Formula	Symmetry	Method	Result	lab value
cubic WCr<sub>22</sub>C<sub>6</sub>	No. 225	r²SCAN	maximum atomic magnetic moment μ<sub>max</sub> 2.30 μ_B; magnetization 0.00 T; Fermi-level spin polarization magnitude 0.00 %	-
trigonal ordered K<sub>1.5</sub>Na<sub>0.5</sub>FeO<sub>4</sub>	No. 164	r²SCAN	maximum atomic magnetic moment μ<sub>max</sub> 1.26 μ_B; magnetization 0.00 T; E(lowest non-FM order) − E(FM) -3 meV per magnetic atom	-
Ba5Cr5O14	P-3m1	r2SCAN+U	maximum atomic magnetic moment μ<sub>max</sub> 2.33 μ_B; magnetization 0.00 T; E(lowest non-FM order) − E(FM) -77 meV per magnetic atom	ordered moment 2.1 μB (5-layer polytype, for Cr, 5 K, neutron powder diffraction)
cubic Mn<sub>6</sub>FeGaN<sub>2</sub>	No. 225	r²SCAN	maximum atomic magnetic moment μ<sub>max</sub> 3.03 μ_B; magnetization 0.00 T; Fermi-level spin polarization magnitude 0.00 %; E(lowest non-FM order) − E(FM) -10 meV per magnetic atom	-
orthorhombic Fe<sub>5</sub>Ir<sub>3</sub>	No. 65	r²SCAN	maximum atomic magnetic moment μ<sub>max</sub> 3.28 μ_B; magnetization 2.04 T; Fermi-level spin polarization magnitude 37 %; E(lowest non-FM order) − E(FM) 115.4 meV per magnetic atom	-
orthorhombic YMnPb<sub>2</sub>	No. 55	r²SCAN	maximum atomic magnetic moment μ<sub>max</sub> 4.14 μ_B; magnetization 0.46 T; Fermi-level spin polarization magnitude 6 %; E(lowest non-FM order) − E(FM) 20.2 meV per magnetic atom	-
tetragonal La<sub>2</sub>InO<sub>2</sub>	No. 139	r²SCAN	maximum atomic magnetic moment μ<sub>max</sub> 0.65 μ_B; magnetization 0.00 T; E(lowest non-FM order) − E(FM) -32 meV per magnetic atom	-
Fe4Co8Ga3Ge	R-3m	r²SCAN	maximum atomic magnetic moment μ<sub>max</sub> 2.99 μ_B; magnetization 1.35 T; Fermi-level spin polarization magnitude 40 %; E(lowest non-FM order) − E(FM) 92 meV per magnetic atom	-